| Crystal | Space group | Case | Method | Remark | Result | experiment |
|---|---|---|---|---|---|---|
| NbRhIr2 | P4/mmm | on the lattice of NbRhCo2 | SevenNet-l3i5 (machine-learned potential) | - | lowest zone-center optical phonon frequency (negative if imaginary) 112.0 cm-1 | - |
| Al2SbBi | P-4m2 | - | HSE06 | - | computed E_g (direct) 1.133 eV | - |
| V2TaSi2 | P4/mbm | - | r2SCAN | doubtful: the average over energy may be far from the value at the Fermi level itself, and can even change the other way | average DOS within approximately ±0.2 eV of the Fermi level 0.698 states/eV per atom | - |
| AgAlSO5 | C2/c | - | PBEsol | - | bulk elastic modulus 98 GPa | - |
| SnGe | P63mc | -0.5% strain applied along the [0001] axis | PET-OMAD-S (machine-learned potential) | - | cell volume per atom 28 Å³ per atom | - |
| HgCd2Sn2Te5 | Imm2 | - | r2SCAN | - | cell volume per atom 30 Å³ per atom | - |
| HfTi2PtS8 | C2/m | - | r2SCAN | - | computed bandgap 0.4 eV | - |
| Ca3N2 | P63/mmc | - | PBEsol | - | shear modulus (VRH average) 31.26 GPa; modulus of elasticity (Hill average) 81.89 GPa; C11 115.2 GPa; C12 71.87 GPa; C13 43.14 GPa | - |
| BaCaBiPO6 | R3 | - | r2SCAN | - | heat of formation -2.3 eV/atom | - |
| ZnAu2Sn | Pm | - | HSE06 | - | computed bandgap 0.0 eV | - |
| InGa2AlP4 | Amm2 | - | PBEsol | without LO-TO splitting | highest optical phonon frequency at Γ 413 cm-1 | - |
| Sn3Pb | Pm-3m | - | LAK | - | heat of formation 0.3 eV/atom | - |
| B8 BaO | - | -1% equibiaxial strain in (10-10) | PET-OMAD-S+D3(BJ) (machine-learned potential) | - | lowest zone-center optical phonon frequency (negative if imaginary) 88.98 cm-1; lattice thermal conductivity (κ_xx + κ_yy + κ_zz)/3 at room temperature 5.671 W/(m K); κ_L perpendicular to c at room temperature 5.006 W/(m K); c-axis κ_lat at room temperature 7.001 W/(m K); average lattice thermal conductivity of the isotopically pure crystal at room temperature 5.688 W/(m K) | unstrained BaO (Fm-3m): thermal conductivity 3 W/(m K) (300 K, experimental value quoted from Landolt-Börnstein), thermal conductivity 2.3 W/(m K) (300 K), thermal conductivity 3 W/(m K) (ceramic, 298 K) |
| ScAl2B6 | P6/mmm | - | HSE12s+SOC | - | average DOS within approximately ±0.2 eV of the Fermi level 0.158 states/eV per atom | - |
| Mo | Im-3m | - | HSE12 | - | average DOS within approximately ±0.4 eV of the Fermi level 0.381 states/eV per atom | - |
| Cd2Hg2SSeTe2 | Cmm2 | - | r2SCAN | - | cell volume per atom 31 Å³ per atom | - |
| Fe2Co3Ge | P-3m1 | -3% strain along [0001], no Poisson relaxation | MACE-MPA-0 (machine-learned potential) | without LO-TO splitting | highest optical phonon frequency at Γ 287 cm-1 | - |
| MoSnPb | Ima2 | - | WC | doubtful: it includes the strain energy of another functional's geometry | energy of mixing ΔE_mix (reference states: MoSn2 and MoPb2, both in space group I4/mcm) 12.59 meV/atom | - |
| CsAuCl6 | R-3 | - | PET-MAD-S 1.6 (machine-learned potential) | - | heat of formation -0.8 eV/atom | - |
| Ca2Rh3Ni | R-3m | -2% strain applied along the [1-100] axis | PBEsol | - | lowest zone-center optical phonon frequency (negative if imaginary) 99.00 cm-1 | - |
| Sr2InSi | Amm2 | - | PET-OMAD-S (machine-learned potential) | - | shear modulus (VRH average) 21.88 GPa; modulus of elasticity (Hill average) 54.02 GPa; isotropic Poisson ratio (VRH) 0.234; v_L (polycrystal) 3.836 km s⁻¹; aggregate shear-wave velocity V_S 2.260 km s⁻¹; Debye temperature from elastic constants 237.8 K | - |
| CsMg4P3 | P4/mmm | - | r2SCAN | - | heat of formation -0.8 eV/atom | - |
| FeNi3 | I4/mmm | - | r2SCAN | - | net magnetic moment μ 1.3 μB per atom | FeNi3 (Cu3Au type, Pm-3m): saturation moment per atom 1.2 μB (0 K, ordered state) |
| Sr2ZnBiAs | Cmc21 | - | PET-OMat-S+D3(BJ) (machine-learned potential) | without LO-TO splitting | highest optical phonon frequency at Γ 220 cm-1 | - |